DFT results

Stillinger-Weber (force field) predicts that Hg₄Zn₂S₃Se₃ in P3m1 (under biaxial strain of -1.5% in the (0001) plane) has an energy difference ΔE with respect to the unstrained lattice of 3.989 meV atom⁻¹ and a direction-averaged in-plane stress σip (positive for tension) of -1.709 GPa. r²SCAN+SOC gives TiPt₆Pd in P4/mmm (under an applied pressure of 5 GPa) a mean atomic volume of 14.8 Å^3/atom. rVV10 gives YGaTe₃ in Cmc2₁ (remark: doubtful: the gap is so narrow that the bands may be inverted) a conduction-band effective mass of 0.38 m_e. GGA-PBEsol predicts that Ti₃Fe₃Ir₃In₂Ga in Imm2 has a speed of sound (longitudinal, polycrystalline) of 5.466 km s⁻¹, a S-wave velocity of the polycrystalline material of 2.898 km s⁻¹ and a Debye temperature (elastic) of 400.0 K. GGA-PBEsol predicts that BaZn₅ in P6/mmm has a DOS near EF (about ±0.2 eV) of 0.474 states/eV per atom, a free-carrier plasma energy averaged over all directions of 5.400 eV, an in-plane Drude plasma frequency of 6.342 eV, an unscreened plasma frequency along c of 2.657 eV, a ρ × λ (directional average) of 13.40 10⁻¹⁶ Ω m² and a product of resistivity and electron mean free path in the ab plane of 10.23 10⁻¹⁶ Ω m². DFT-LDA gives PdNi₂InSb in P3m1 a mean atomic volume of 15.7 Å^3/atom. r²SCAN predicts that ordered KBaAs₀.₅P₀.₅ in P-4m2 (remark: doubtful) has a harmonic average of the effective mass of holes over crystal directions of 1.308 m_e. r²SCAN predicts that ordered Ga₀.₇₅Al₀.₂₅P₀.₂₅As₀.₇₅ in Pmm2 has a unit cell dimension a of 3.975 Å, a b of 3.976 Å, a cell parameter along the c axis of 11.21 Å, a density of 4.609 g/cm^3, a nearest-neighbor distance averaged over all atoms of 2.425 Å and a smallest first-neighbour distance of arsenic of 2.444 Å. MS1 predicts that RuNi2Al3 in P4/mmm has a DOS near EF (about ±0.2 eV) of 0.319 states/eV per atom. HSE gives Zr2TiAl in Fm-3m a calculated VBM–CBM gap of 0.00 eV. rev-vdW-DF2 predicts that HfPt₂Te₆ in R-3 has a heat of formation of -0.48 eV per atom. PET-OMat-S (machine-learned potential) gives Ca₂Zn₄B₄ON in Cmmm a lowest q = 0 optical phonon frequency ν_opt (minus sign if imaginary) of 61.24 cm⁻¹. HSE gives MnGa₂Se₄ in I-42m a mean atomic volume of 25.3 Å^3/atom. Experiment gives MnGa2Se4 (I-4) a volume of 24.76 Å³/atom (diffraction). HSE predicts that WCu₅ in R32 (lattice fixed to that of WPt₅) has a calculated VBM–CBM gap of 0.00 eV. r²SCAN predicts that NaBi₂TaO₆ in R3 has a lowest q = 0 optical phonon frequency ν_opt (minus sign if imaginary) of 77.75 cm⁻¹, a direction-averaged optical dielectric constant of 5.059, a mean long-wavelength refractive index of 2.249 and a Δn (ne − no) of -0.106. GGA-PBEsol predicts that Mg₄Ga₄PN₃ in I4mm has a DOS near EF (about ±0.4 eV) of 0.181 states/eV per atom and a highest zone-center phonon frequency of the computed cell of 699.5 cm⁻¹. HISS+SOC gives Cu₂TiSTe₂ in C2/m (lattice fixed to that of Cu₂ZrSTe₂) a calculated VBM–CBM gap of 0.86 eV. r²SCAN predicts that Fe2PtPd in P4/mmm (+2.4% biaxial strain in the (001) plane, other dimensions held) has a DOS near EF (about ±0.2 eV) of 0.674 states/eV per atom, a mean carrier speed at the Fermi energy of 4.271 10⁵ m/s, a spin polarization near the Fermi level of -64.78 %, a highest spin magnetic moment among all atomic sites of 3.347 Bohr magnetons, an energy difference ΔE with respect to the unstrained lattice of 20.70 meV atom⁻¹ and a direction-averaged in-plane stress σip (positive for tension) of 9.358 GPa. revTPSS predicts that BaAg₂SiS₃Se in P1 has a calculated direct gap Eg,dir of 1.233 eV. GGA-PBEsol predicts that Ba2ScBiO6 in R-3 (-1% biaxial strain in the (0001) plane) has a strain along the (0001) plane normal of 0.719 %. HSE predicts that AgInSe2 in R-3m (remark: without LO-TO splitting) has an ω_max(Γ) of 180 cm⁻¹. When AgInSe2 (I-42d) is measured, the highest zone-centre phonon is 219 cm⁻¹ (single crystal, polarised far-infrared reflectivity at room temperature). GGA-PBEsol predicts that Be2SnGeP4 in I-4 (-1.5% biaxial strain in the (001) plane) (remark: without LO-TO splitting) has an ω_max(Γ) of 633 cm⁻¹. PET-MAD-S 1.6 (machine-learned potential) gives Sc₂P in P4/nmm a shear modulus (VRH average) of 67.11 GPa, a Young's modulus E in the Hill approximation of 164.0 GPa, an elastic stiffness coefficient c11 of 158.9 GPa, an elastic stiffness coefficient c12 of 65.15 GPa, an elastic stiffness coefficient c13 of 50.60 GPa and an elastic stiffness coefficient c33 of 244.6 GPa. HLE17 predicts that TaPtAl in F-43m has a calculated VBM–CBM gap of 0.20 eV. HSE gives SiO₂ in Pnma a lowest q = 0 optical phonon frequency ν_opt (minus sign if imaginary) of 103.2 cm⁻¹. GGA-PBEsol predicts that Zr2TiPd2In3 in Amm2 has a mean atomic volume of 19.2 Å^3/atom. GGA-PBEsol gives Zr₃W₃Ge₂Si in P-62m a lowest q = 0 optical phonon frequency ν_opt (minus sign if imaginary) of 113.0 cm⁻¹. GGA-PBEsol predicts that Ru₂GaGe in Fm-3m (remark: without LO-TO splitting) has an ω_max(Γ) of 222 cm⁻¹. GGA-PBEsol predicts that Cs3RbBr8 in Cm has a shear modulus (VRH average) of 3.13 GPa, a Young's modulus E in the Hill approximation of 8.51 GPa, a highest zone-center phonon frequency of the computed cell of 213.6 cm⁻¹, an enthalpy of mixing ΔH_mix from the C2/m end members CsBr₂ and RbBr₂ of 1.904 meV atom⁻¹, a Hill-averaged Poisson ratio of 0.360 and a speed of sound (longitudinal, polycrystalline) of 1.998 km s⁻¹. PET-MAD-S 1.6 (machine-learned potential) predicts that cubic perovskite SrSiO₃ (uniaxial strain ∥ [110]: -0.8%) has a mean atomic volume of 9.8 Å^3/atom. In the lab, unstrained SrSiO3 (C2/c) shows a volume of 14.87 Å³/atom (293 K, diffraction). GGA-PBEsol gives NbPd₂Cu in P4/mmm a DOS near EF (about ±0.2 eV) of 1.724 states/eV per atom, a mean carrier speed at the Fermi energy of 2.046 10⁵ m/s, a spin polarization near the Fermi level of 6.79 % and a highest spin magnetic moment among all atomic sites of 0.387 Bohr magnetons. BEEF-vdW predicts that LaCu2Zn2 in I4/mmm (+3% biaxial strain in the (110) plane, other dimensions held) has a calculated VBM–CBM gap of 0.00 eV.